DFT results

[GGA-PBE] TaTe4 (space group P4/mcc): atomic volume = 30.6 Å³ per atom; vs measured: TaTe4 (P4cc): volume 28.89 Å³/atom (diffraction)
[GGA-PBEsol] half-Heusler ScAuSn (space group F-43m): K_0 = 99 GPa
[rVV10] 2H-WSe2, -3% isotropic strain within the (0001) plane: average electron effective mass = 0.42 m₀
[GGA-PBE] Cd3 Mg1 O8 Zn4 (space group P3m1, No. 156), [0001] axis strained uniaxially by +1%: atomic volume = 14.1 Å³ per atom
[GGA-PBEsol] Al1 Bi2 O6 Ru1 (space group P4/mmm, No. 123): net magnetization = 0.08 μ_B/atom
[rev-vdW-DF2] AlBN2 (space group P-6m2): atomic volume = 11.4 Å³ per atom
[GGA-PBEsol] Cu1 Sn1 Ti1 (space group P63mc, No. 186), [1-100]–[11-20] shear strain: +4.5%: average nearest-neighbor distance = 2.593 Å, distance from tin to the closest atom in its first coordination shell = 2.508 Å, longest Sn bond length in the first coordination shell = 3.216 Å
[GGA-PBE] Lu1 Nb1 O4 (space group Cmmm, No. 65) (remark: without LO-TO splitting): highest-frequency Γ mode without LO–TO splitting = 767 cm^-1
[PET-OMat-S+D3(BJ) (machine-learned potential)] Br2 Cl2 Hg1 Mg1 (space group Cm, No. 8): wavenumber of the lowest-lying optical phonon at the Brillouin zone centre (negative if imaginary) = 48.66 cm^-1
[PBE+SOC] zinc-blende InSb (space group F-43m, No. 216) (remark: without LO-TO splitting): highest-frequency Γ mode without LO–TO splitting = 164 cm^-1; vs measured: highest zone-centre phonon 180 cm⁻¹ (zinc blende, Raman spectroscopy)
[AM05+U] MgMnSe2 (space group P-4m2): net magnetization = 0.00 μ_B/atom
[PBEsol+D3(BJ)] Hg1 S2 Zn1 (space group P3m1, No. 156) (remark: doubtful: it includes the strain energy of another functional's geometry): formation energy per atom = -0.50 eV/atom
[SevenNet-l3i5 (machine-learned potential)] Al1 H2 Sc1 Te2 (space group Pmm2, No. 25): formation energy per atom = -0.36 eV/atom
[GGA-PBEsol] B2 Ga1 In1 N4 (space group Cm, No. 8): wavenumber of the lowest-lying optical phonon at the Brillouin zone centre (negative if imaginary) = 111.4 cm^-1, average electronic part of the relative permittivity = 6.348, static refractive index n(0) averaged over directions = 2.519
[rev-vdW-DF2] Se10 Sn2 Ta2 Ti1 (space group P3m1, No. 156) (remark: doubtful): unit-cell edge length c = 30.73 Å
[MS2] Au3 Co3 Sn2 (space group P-6m2, No. 187) (remark: doubtful: it includes the strain energy of another functional's geometry): formation energy per atom = 0.03 eV/atom
[GW (G0W0@PBE)] Se2 Te1 Y2 (space group I-4m2, No. 119): calculated bandgap energy = 1.39 eV
[rev-vdW-DF2] β-SnSe, +1% isotropic strain within the (010) plane (remark: without LO-TO splitting): highest-frequency Γ mode without LO–TO splitting = 162 cm^-1
[r2SCAN meta-GGA] Ba2 O6 Os1 Ta1 (space group P4/mmm, No. 123): density of states N(E) averaged over approximately E_F ± 0.2 eV = 0.397 states/eV per atom
[GGA-PBEsol] Cl12 Cs4 Li1 Na1 Sb2 (space group I4/mmm, No. 139), under uniaxial strain of -3% in the [001] direction, other dimensions fixed: total energy per atom referenced to zero strain = 5.450 meV atom⁻¹, σ (uniaxial, tension positive) = -2.045 GPa
[r2SCAN meta-GGA] Co1 Cu1 Fe3 Pd1 (space group Amm2, No. 38): net magnetization = 1.77 μ_B/atom
[DFT-LDA] S1 Se1 Sn1, sheet: cell parameter a = 3.698 Å, average nearest-neighbor distance = 2.610 Å, thickness between the outermost atoms = 3.051 Å
[GGA-PBEsol] Ba1 Te3 Ti1 (space group P63/mmc, No. 194), -1% isotropic strain within the (0001) plane: calculated bandgap energy = 0.00 eV
[GGA-PBEsol] In1 O3 Sc1 (space group R32, No. 155) (remark: doubtful): hole effective mass (harmonic mean over directions) = 1.384 m₀
[rigid-ion Morse (force field)] Mg1 O2 Zn1 (space group P3m1, No. 156): E − E(Cm) = 0.91 meV atom⁻¹
[PBE+D3(BJ)] Pt1 Se4 Zr1 (space group P2/m, No. 10): atomic volume = 22.2 Å³ per atom
[GGA-PBE] tetragonal SrTiO3 (space group I4/mcm, No. 140): atomic volume = 12.2 Å³ per atom; vs measured: volume 11.84 Å³/atom (diffraction)
[PBE+D3(BJ)] Pt1 Te4 V1 (space group P2/m, No. 10), +3% isotropic strain within the (100) plane: net magnetization = 0.28 μ_B/atom
[GGA-PBEsol] Ti (space group P6/mmm): density of states N(E) averaged over approximately E_F ± 0.2 eV = 0.984 states/eV per atom
[r2SCAN meta-GGA] Ba1 O6 Pb1 Sn2 (space group Amm2, No. 38), -1.5% isotropic strain within the (100) plane: longest Pb bond length in the first coordination shell = 2.454 Å, lattice strain Δd/d_0 of the (100) planes = 0.973 %
[GGA-PBE] In1 Li3 (space group Fm-3m, No. 225): C44 = 27.12 GPa, ν_H = 0.259
[r2SCAN meta-GGA] Li1 S4 Zr2 (space group C2/m, No. 12): cell parameter a = 14.04 Å, b = 3.623 Å, unit-cell edge length c = 6.288 Å, ρ_calc = 3.675 g/cm3, average nearest-neighbor distance = 2.573 Å, cell angle beta (conventional cell) = 116.2 degrees